{"compound": "rhombohedral MnB2TiO6", "space_group": "R-3, no. 148", "method": "PBEsol+U", "largest atomic spin magnetic moment [μ_B]": 4.625}
{"compound": "Pb2FeBiO6", "space_group": "C2/m", "system": "(010) surface, 8.5 Å film", "method": "HSE06", "remark": "not the ground state", "largest atomic spin magnetic moment [μ_B]": 4.151}
{"compound": "monoclinic NdH2O2Cl", "space_group": "P21/m, no. 11", "method": "PBEsol", "largest atomic spin magnetic moment [μ_B]": 2.825}
{"compound": "nickel aluminum oxide spinel", "method": "HSE06", "largest atomic spin magnetic moment [μ_B]": 1.737}
{"compound": "rhombohedral Ba2RuAlO6", "space_group": "R-3m, no. 166", "method": "r²SCAN+D3(BJ)", "remark": "not the ground state", "largest atomic spin magnetic moment [μ_B]": 1.703}
{"compound": "Li2CrO2F", "space_group": "P-3m1", "method": "TASK", "remark": "not the ground state", "largest atomic spin magnetic moment [μ_B]": 3.073}
{"compound": "tetragonal Sr2CuCrO3S", "space_group": "P4/nmm, no. 129", "system": "(100) surface plane, 3.9-Å-thick slab", "method": "r²SCAN", "largest atomic spin magnetic moment [μ_B]": 2.419}
{"compound": "orthorhombic VNbO4", "space_group": "Pmma, no. 51", "method": "optB88-vdW", "largest atomic spin magnetic moment [μ_B]": 1.597}
{"compound": "trigonal In6NP5", "space_group": "P3m1, no. 156", "system": "point defect Si_N, on 1 of 4 sublattice sites", "method": "r²SCANh", "largest atomic spin magnetic moment [μ_B]": 0.297}
{"compound": "CsKNa2Te2", "space_group": "P4mm", "system": "neutral Na vacancy, 24-atom cell", "method": "WC", "largest atomic spin magnetic moment [μ_B]": 0.219}
{"compound": "triclinic BaRh2F12", "space_group": "P-1, no. 2", "system": "two-dimensional crystal, 1-layer slab", "method": "LDA", "largest atomic spin magnetic moment [μ_B]": 1.070}
{"compound": "monoclinic NdY3S6", "space_group": "P21/m, no. 11", "method": "HISS", "largest atomic spin magnetic moment [μ_B]": 2.990}
{"compound": "orthorhombic AgCo2NiF8", "space_group": "Cmmm, no. 65", "system": "(010) surface plane, 10.2-Å-thick slab", "method": "r²SCAN", "remark": "not the ground state", "largest atomic spin magnetic moment [μ_B]": 2.935}
{"compound": "orthorhombic Ga2GeO5", "space_group": "Pnnm, no. 58", "system": "point defect Nb_Ge, on 1 of 4 sublattice sites", "method": "CAM-B3LYP", "remark": "doubtful: differences from other cells or methods may come from unequal k-meshes, smearings or other settings", "largest atomic spin magnetic moment [μ_B]": 0.509}
{"compound": "6H-Ba3CaRu2O9", "system": "point defect V_O^{×} (next to 2 Ru), 30 atoms per supercell", "method": "PBEsol", "remark": "not the ground state", "largest atomic spin magnetic moment [μ_B]": 0.909}
{"compound": "trigonal Si20C19Br", "space_group": "P3m1, no. 156", "method": "SCAN", "remark": "doubtful", "largest atomic spin magnetic moment [μ_B]": 0.024}
{"compound": "monoclinic Mg15ReC24", "space_group": "Cm, no. 8", "method": "r²SCAN+D3(BJ)", "largest atomic spin magnetic moment [μ_B]": 0.368}
{"compound": "tetragonal scheelite BVO", "system": "point defect Ir_V, on 1 of 4 sublattice sites", "method": "r²SCAN", "remark": "doubtful", "largest atomic spin magnetic moment [μ_B]": 0.826}
{"compound": "triclinic Ba2LaRuO6", "space_group": "P-1, no. 2", "method": "GAM", "remark": "not the ground state; doubtful: differences from other cells or methods may come from unequal k-meshes, smearings or other settings", "largest atomic spin magnetic moment [μ_B]": 2.093, "measured": "ordered moment = 1.96 μB (powder, for Ru, neutron diffraction)"}
{"compound": "triclinic CrZnSF5", "space_group": "P1, no. 1", "system": "point defect Al_Zn (4-fold site), on 1 of 4 sublattice sites", "method": "r²SCAN", "largest atomic spin magnetic moment [μ_B]": 2.539}
{"compound": "HfNb2Cr2N5", "space_group": "R3m", "system": "Mo substituting for Cr (site 1 of 2), 1 in 8", "method": "OFR2", "largest atomic spin magnetic moment [μ_B]": 2.512}
{"compound": "rhombohedral lanthanum orthoferrite (LaFeO3)", "space_group": "R-3c, no. 167", "system": "(11-20) surface plane, 5.4-Å-thick slab", "method": "HISS", "largest atomic spin magnetic moment [μ_B]": 4.031}
{"compound": "triclinic NiSe2V2O10", "space_group": "P-1, no. 2", "method": "PBEsol", "largest atomic spin magnetic moment [μ_B]": 1.479}
{"compound": "Ti4CrCN4", "space_group": "C2/m", "method": "HSEsol", "remark": "not the ground state", "largest atomic spin magnetic moment [μ_B]": 2.506}